Simulation summary

| formula | space group | functional | remark | result | experimental value |
|---|---|---|---|---|---|
| Sc2AlN3 | Immm | PET-OMat-S (machine-learned potential) | - | VRH shear modulus G 146.5 GPa; modulus of elasticity (Hill average) 356.3 GPa; ν (Hill average) 0.216; longitudinal wave velocity of the polycrystalline aggregate 9.877 km/s; isotropic aggregate V_S 5.942 km/s; Debye temperature from elastic constants 890.6 K | - |
| In3P2Sb | P3m1 | GGA-PBEsol | doubtful | VRH shear modulus G 22.12 GPa; modulus of elasticity (Hill average) 58.69 GPa; C11 86.73 GPa; C12 47.02 GPa; C13 32.97 GPa; C33 108.1 GPa | - |
| Cd3Mn2ZnO6 | Cm | PET-OMat-S (machine-learned potential) | - | VRH shear modulus G 24.02 GPa; modulus of elasticity (Hill average) 66.70 GPa; Γ-point frequency of the computational cell's topmost phonon branch 488.5 cm-1; CdZnO2–CdMnO2 mixing energy (Cm endmembers as reference) 2.628 meV/atom; ν (Hill average) 0.388; longitudinal wave velocity of the polycrystalline aggregate 4.878 km/s | - |
| CrMoB2 | I41md | SevenNet-0 (machine-learned potential) | - | VRH shear modulus G 86.59 GPa; modulus of elasticity (Hill average) 236.8 GPa; C11 388.6 GPa; C12 223.4 GPa; C13 259.8 GPa; C33 425.3 GPa | - |
| AlGa2NP2 | Cm | PET-MAD-S 1.6 (machine-learned potential) | - | VRH shear modulus G 64.15 GPa; modulus of elasticity (Hill average) 158.8 GPa; ν (Hill average) 0.238; hardness (Vickers, empirical estimate) 9.687 GPa; longitudinal wave velocity of the polycrystalline aggregate 6.839 km/s; isotropic aggregate V_S 4.010 km/s | - |
| ordered In0.5Al0.5Te | P-6m2 | MACE-MPA-0+D3(BJ) (machine-learned potential) | - | VRH shear modulus G 12.70 GPa; modulus of elasticity (Hill average) 32.48 GPa; C11 58.56 GPa; C12 23.14 GPa; C13 12.95 GPa; C33 26.52 GPa | - |
| rock-salt HfN | Fm-3m | SevenNet-0 (machine-learned potential) | - | VRH shear modulus G 93.22 GPa; modulus of elasticity (Hill average) 251.8 GPa; C11 490.0 GPa; C12 175.7 GPa; C44 64.78 GPa; ν (Hill average) 0.350 | shear modulus = 202 GPa (cubic), Young's modulus = 420 GPa (ceramic, 298 K, stoichiometric, porosity unknown), C11 = 679 GPa (rock salt), C12 = 119 GPa (rock salt), C44 = 150 GPa (295 K, neutron scattering), Poisson's ratio = 0.25 (cubic) |
| VNbTaN3 | Amm2 | PET-OMAD-S (machine-learned potential) | - | VRH shear modulus G 204.8 GPa; modulus of elasticity (Hill average) 502.5 GPa; ν (Hill average) 0.227 | - |
| InAl2GaO6 | R3 | GGA-PBEsol | - | VRH shear modulus G 101.3 GPa; modulus of elasticity (Hill average) 262.0 GPa; C11 383.2 GPa; C12 168.1 GPa; C13 118.1 GPa; C33 333.5 GPa | - |
| ordered LaMg0.5Zn0.5 | P4/mmm | PET-MAD-S 1.6 (machine-learned potential) | - | VRH shear modulus G 14.23 GPa; modulus of elasticity (Hill average) 37.59 GPa; LaZn–LaMg mixing energy (Pm-3m endmembers as reference) 38.64 meV/atom; ν (Hill average) 0.321; longitudinal wave velocity of the polycrystalline aggregate 3.196 km/s; isotropic aggregate V_S 1.641 km/s | - |
| Ga2Li2Te3Se | Fmm2 | PET-OMat-S (machine-learned potential) | - | VRH shear modulus G 15.22 GPa; modulus of elasticity (Hill average) 39.11 GPa; Γ-point frequency of the computational cell's topmost phonon branch 346.8 cm-1; LiGaSe2–LiGaTe2 mixing energy (P-4m2 endmembers as reference) 6.437 meV/atom; ν (Hill average) 0.285; longitudinal wave velocity of the polycrystalline aggregate 3.366 km/s | - |
| In2CuLiTe4 | I-4 | GGA-PBEsol | - | VRH shear modulus G 14.88 GPa; modulus of elasticity (Hill average) 39.30 GPa; CuInTe2–LiInTe2 mixing energy (I-42d endmembers as reference) 5.103 meV/atom; ν (Hill average) 0.321; longitudinal wave velocity of the polycrystalline aggregate 3.215 km/s; isotropic aggregate V_S 1.651 km/s | - |
| tiemannite (HgSe) | - | GGA-PBE | doubtful | VRH shear modulus G 12.71 GPa; modulus of elasticity (Hill average) 34.72 GPa; C11 51.70 GPa; C12 38.77 GPa; C44 19.93 GPa; ν (Hill average) 0.366 | shear modulus = 14.8 GPa (isotropic average of measured elastic constants), C11 = 69 GPa (0 K, 10 MHz ultrasonic pulse-echo), C12 = 43.07 GPa (300 K, 10 MHz ultrasonic pulse-echo), C44 = 22 GPa (single crystal, 298 K), Poisson's ratio = 0.361 (isotropic average of measured elastic constants) |
| NbTaAs2P2 | Cm | PET-MAD-S 1.6 (machine-learned potential) | - | VRH shear modulus G 84.75 GPa; modulus of elasticity (Hill average) 208.1 GPa; Γ-point frequency of the computational cell's topmost phonon branch 387.7 cm-1; NbAsP–TaAsP mixing energy (Cm endmembers as reference) -0.852 meV/atom | - |
| Hg3Sb2S2Cl8 | C2/m | rVV10 | - | VRH shear modulus G 10.12 GPa; modulus of elasticity (Hill average) 27.05 GPa; Γ-point frequency of the computational cell's topmost phonon branch 318.7 cm-1; ν (Hill average) 0.337; longitudinal wave velocity of the polycrystalline aggregate 2.905 km/s; isotropic aggregate V_S 1.440 km/s | - |
| ordered Sc0.6In0.4N | C2/m | GGA-PBEsol | - | VRH shear modulus G 120.6 GPa; modulus of elasticity (Hill average) 300.9 GPa; ν (Hill average) 0.247; longitudinal wave velocity of the polycrystalline aggregate 7.650 km/s; isotropic aggregate V_S 4.433 km/s | - |
| NbTaHfC3 | Imm2 | PET-MAD-S 1.6 (machine-learned potential) | - | VRH shear modulus G 168.0 GPa; modulus of elasticity (Hill average) 413.9 GPa; ν (Hill average) 0.232; longitudinal wave velocity of the polycrystalline aggregate 6.399 km/s; isotropic aggregate V_S 3.781 km/s; Debye temperature from elastic constants 552.5 K | - |
| Ti2ZrHfS8 | P2/m | PBE+D3(BJ) | - | VRH shear modulus G 30.61 GPa; modulus of elasticity (Hill average) 73.42 GPa; ν (Hill average) 0.200 | - |
| SnGe2Si9 | P31m | GGA-PBEsol | - | VRH shear modulus G 54.58 GPa; modulus of elasticity (Hill average) 134.4 GPa; Γ-point frequency of the computational cell's topmost phonon branch 476.9 cm-1; SnSi3–GeSi3 mixing energy (P3m1 endmembers as reference) -3.614 meV/atom; ν (Hill average) 0.232; hardness (Vickers, empirical estimate) 8.242 GPa | - |
| AlGaNP | P3m1 | PET-OMat-S (machine-learned potential) | - | VRH shear modulus G 60.26 GPa; modulus of elasticity (Hill average) 152.9 GPa; C11 191.6 GPa; C12 63.26 GPa; C13 64.72 GPa; C33 227.6 GPa | - |
| PdCoFe14 | Pm-3m | PET-OMat-S (machine-learned potential) | - | VRH shear modulus G 77.33 GPa; modulus of elasticity (Hill average) 198.4 GPa; Γ-point frequency of the computational cell's topmost phonon branch 304.4 cm-1; Fe7Co–Fe7Pd mixing energy (Im-3m endmembers as reference) -7.547 meV/atom; ν (Hill average) 0.283; longitudinal wave velocity of the polycrystalline aggregate 5.556 km/s | - |
| In4Ga4Sb3AsBi4 | R3m | PET-OMAD-S (machine-learned potential) | - | VRH shear modulus G 17.58 GPa; modulus of elasticity (Hill average) 46.08 GPa; C11 65.78 GPa; C12 28.49 GPa; C13 25.40 GPa; C33 75.98 GPa | - |
| NiPt2Fe | Pmmm | PET-OMat-S (machine-learned potential) | - | VRH shear modulus G 114.2 GPa; modulus of elasticity (Hill average) 286.1 GPa; ν (Hill average) 0.252; longitudinal wave velocity of the polycrystalline aggregate 4.653 km/s; isotropic aggregate V_S 2.679 km/s; Debye temperature from elastic constants 375.1 K | - |
| GaIn3Sb2P2 | Cmm2 | GGA-PBEsol | doubtful | VRH shear modulus G 27.07 GPa; modulus of elasticity (Hill average) 69.77 GPa; ν (Hill average) 0.288; hardness (Vickers, empirical estimate) 4.088 GPa; longitudinal wave velocity of the polycrystalline aggregate 4.151 km/s; isotropic aggregate V_S 2.263 km/s | - |
| CoCd3SeS3 | Amm2 | PET-OMat-S (machine-learned potential) | - | VRH shear modulus G 20.31 GPa; modulus of elasticity (Hill average) 53.96 GPa; Γ-point frequency of the computational cell's topmost phonon branch 273.6 cm-1; Cd3CoS4–Cd3CoSe4 mixing energy (Amm2 endmembers as reference) 19.82 meV/atom; ν (Hill average) 0.328; longitudinal wave velocity of the polycrystalline aggregate 4.080 km/s | - |
| SnSiGeO6 | P1 | rigid-ion Morse (force field) | - | VRH shear modulus G 13.02 GPa; modulus of elasticity (Hill average) 29.66 GPa; Γ-point frequency of the computational cell's topmost phonon branch 1004 cm-1; SnGe2O6–SnSi2O6 mixing energy (C2 endmembers as reference) 4.672 meV/atom; ν (Hill average) 0.139; longitudinal wave velocity of the polycrystalline aggregate 2.945 km/s | - |
| Sn2Zr2GeC3 | Cmm2 | PET-MAD-S 1.6 (machine-learned potential) | - | VRH shear modulus G 34.59 GPa; modulus of elasticity (Hill average) 93.91 GPa; Γ-point frequency of the computational cell's topmost phonon branch 608.2 cm-1 | - |
| SnAlGa2Li2 | Cm | PET-OMat-S (machine-learned potential) | - | VRH shear modulus G 17.82 GPa; modulus of elasticity (Hill average) 46.93 GPa; Γ-point frequency of the computational cell's topmost phonon branch 289.0 cm-1; ν (Hill average) 0.317; longitudinal wave velocity of the polycrystalline aggregate 3.986 km/s; isotropic aggregate V_S 2.063 km/s | - |
| In2GaBAl4N8 | Cm | PET-OMAD-S (machine-learned potential) | - | VRH shear modulus G 92.81 GPa; modulus of elasticity (Hill average) 238.1 GPa; Γ-point frequency of the computational cell's topmost phonon branch 809.8 cm-1; InGaAl2N4–InBAl2N4 mixing energy (Pm endmembers as reference) 18.41 meV/atom | - |
| Mo5W2 | C2/m | PET-OMAD-S (machine-learned potential) | - | VRH shear modulus G 100.2 GPa; modulus of elasticity (Hill average) 267.6 GPa; ν (Hill average) 0.335; longitudinal wave velocity of the polycrystalline aggregate 5.570 km/s; isotropic aggregate V_S 2.775 km/s; Debye temperature from elastic constants 372.2 K | - |
| WMoGe2Si2 | I41md | PET-OMat-S (machine-learned potential) | - | VRH shear modulus G 137.7 GPa; modulus of elasticity (Hill average) 329.3 GPa; Γ-point frequency of the computational cell's topmost phonon branch 353.2 cm-1; WGeSi–MoGeSi mixing energy (I4mm endmembers as reference) -1.227 meV/atom | - |
| PtIrSi2 | Pmn21 | PET-MAD-S 1.6 (machine-learned potential) | - | VRH shear modulus G 102.2 GPa; modulus of elasticity (Hill average) 257.7 GPa; ν (Hill average) 0.262; longitudinal wave velocity of the polycrystalline aggregate 5.013 km/s; isotropic aggregate V_S 2.849 km/s; Debye temperature from elastic constants 385.6 K | - |